Al2CO (aluminum monoxycarbide) (R-3m, #166), biaxially strained by +1% in the (11-20) plane; MACE-MPA-0 (machine-learned potential); lowest q = 0 optical phonon frequency ν_opt (minus sign if imaginary): 126.0 cm-1
SC16 gallium arsenide, (111) in-plane biaxial strain of +2.25%, no out-of-plane cell relaxation; r2SCAN meta-GGA (remark: doubtful: differences from other cells or methods may come from unequal k-meshes, smearings or other settings; without LO-TO splitting); top zone-centre optical mode: 249 cm-1; vs experiment: unstrained GaAs (F-43m): highest zone-centre phonon 267.5 cm⁻¹ (zone-centre TO phonon)